Simulation summary

Measurements on TaVO5 (Pnma) at ambient pressure find a volume of 16.19 Å³/atom (diffraction). PBEsol gives orthorhombic TaVO5 (Cmmm) (at 1.5 GPa) a mean atomic volume of 17 A^3/atom.

PBE+D3(BJ) predicts that trigonal Ti2ReMoS8 (P3m1) (+4.5% shear strain between [11-20] and [1-100]) (remark: doubtful) has an average DOS within approximately ±0.4 eV of the Fermi level of 0.336 states/eV per atom and a DOS spin polarization near EF of 5.67 %.

LDA gives ZrTiGe2 (Amm2) (-2% biaxial strain in the (001) plane) a lattice parameter along the a axis of 7.285 Å, a b lattice parameter of 3.703 Å, a lattice constant c of 4.846 Å, a density of 7.224 g/cc, a mean distance to the closest neighbouring atom of 2.571 Å and a smallest first-neighbour distance of zirconium of 2.680 Å.

WC gives hexagonal HfNiAl (P-62m) (remark: doubtful: it includes the strain energy of another functional's geometry) a formation energy of -0.7 eV per atom.